compound  space group  system  theory  calculated direct gap Eg,dir [eV]  experiment
CsKZnSe2  P-4m2  -  HSE06@PBE  1.986  -
CuAu-ordered Al0.5Ga0.5As  -  -  DFT-HSE06  2.094  -
SnPt2S6  -  ultrathin sheet  HSE06@PBE  2.842  -
CdSbS2Br  C2/m  +1.5% uniaxial strain along [100]  DFT-PBEsol  1.601  -
wurtzite GaP  P63mc  +1.6% biaxial strain in the (10-10) plane, other dimensions held  DFT-PBE  1.229  GaP (P63mc): band gap = 2.19 eV (nanostructure, film, 10 K, photoluminescence excitation)
ordered W0.5Mo0.5O3  P2_1  -2.25% uniaxial strain along [010]  DFT-PBE  1.533  -
ordered ZnSe0.5S0.5  P3m1  +1% uniaxial strain along [11-20]  DFT-PBEsol  1.402  -
GeSi2O6  C2  -  DFT-r2SCAN  5.742  -
gamma-Y2Si2O7  -  -  rev-vdW-DF2  5.002  -
Hf4SO7  P1  -  HSE06@PBE  4.932  -
ordered In0.5Al0.5N  P-4m2  -  GW (G0W0 from PBE)  1.821  In0.5Al0.5N (alloy, wurtzite, P63mc): optical gap = 2.56 eV (film, sputtered on sapphire, degenerate n-type 10^20-10^21 cm-3, Burstein-Moss shifted)
YAlO3  Pnma  +2% uniaxial strain along [001]  HSE06@PBE  7.507  -